DFT results

We ran DFT-r2SCAN on Ca2PdZn2 (Immm) and found that its volume is 21.8 Å³/atom. When YScS2 (R-3m) is calculated with DFT-r2SCAN, the volume is 19.4 Å³/atom. We ran r²SCAN+rVV10 on MgGeSb2 (I-42d) and found that its volume is 31.0 Å³/atom. When Ca3Fe3SbSi2O14 (P321) is calculated with r²SCAN+U+rVV10, the volume is 12.5 Å³/atom. When Al2SnO4 (Ama2) is calculated with HSEsol, the volume is 13.7 Å³/atom. We ran DFT-r2SCAN on U2Fe3Si (P63/mmc) and found that its volume is 15.0 Å³/atom. When SrYAgS3 (Cmcm) is calculated with r²SCAN+rVV10, the volume is 22.7 Å³/atom. When CuPO3F (P-1) is calculated with r²SCAN+U, the volume is 13.3 Å³/atom. Measurements on it find a volume of 13.04 Å³/atom (120 K, diffraction). We ran r²SCAN+rVV10 on Mg3Nb2O8 (Cmce) and found that its volume is 11.8 Å³/atom. We ran DFT-r2SCAN on BaSbTe3 (P212121) and found that its volume is 36.9 Å³/atom. Experimentally, BaSbTe3 (P212121) has a volume of 35.51 Å³/atom (diffraction). When Rb2Te3 (Pnma) is calculated with DFT-HSE06, the volume is 42.4 Å³/atom. As measured, it has a volume of 40.83 Å³/atom (diffraction). We ran DFT-r2SCAN on BaCu2As4 (Fddd) and found that its volume is 22.2 Å³/atom.